Computed values

rhombohedral In3AlN4 (space group R3m), -2% biaxial strain in the (10-10) plane
functional: PBEsol
volume: 13.9 Å³/atom

Mo2N (space group P63/mmc)
functional: PBE
volume: 12.1 Å³/atom
expt.: Mo2N (I41/amd): volume = 11.76 Å³/atom (diffraction)